Computed values

* Ti2N2ClBr (space group No. 25), -1.5% biaxial strain in the (001) plane: PBE+D3(BJ) longest N–X distance (X = first-shell neighbor) 1.997 Å, strain perpendicular to the (001) plane 1.217 %
* Sn5Ge3Si4 (space group No. 156), -1.5% uniaxial strain along [1-100]: GFN1-xTB (tight binding) E(ε) − E(0) 1.208 meV/atom, uniaxial stress (tension positive) -0.826 GPa
* Cu2CoPtAl4 (space group Cmmm), +2% biaxial strain in the (100) plane: MACE-MPA-0 (machine-learned potential) (remark: doubtful: it relaxed to a cell whose proportions differ from the given one's by over 8%) E(ε) − E(0) 2.284 meV/atom, average in-plane stress (tensile positive) 1.370 GPa
* SnSi3C2Ge2 (space group No. 8): PET-MAD-S 1.6 (machine-learned potential) (remark: doubtful: it relaxed to a cell whose proportions differ from the given one's by over 8%) softest optical mode frequency at q = 0 (negative if unstable) 79.35 cm^-1
* WSeTe, 2D sheet, +2.25% uniaxial strain along a shortest lattice vector, other dimensions held: HSE06@PBE (remark: doubtful) ionization potential (IP) 5.42 eV
* SrSnBr2I2 (space group No. 160): DFT (LDA) (remark: doubtful: it includes the strain energy of another functional's geometry) E_f -1.56 eV per atom
* Hf4S7Se (space group P3m1): PBE0@PBE calculated Eg 2.07 eV
* Ga2PAs (space group No. 8), +3% uniaxial strain along [100]: HSE06@PBE calculated Eg 1.65 eV; vs observed: unstrained Ga2PAs (alloy, F-43m): band gap = 2.0 eV (300 K)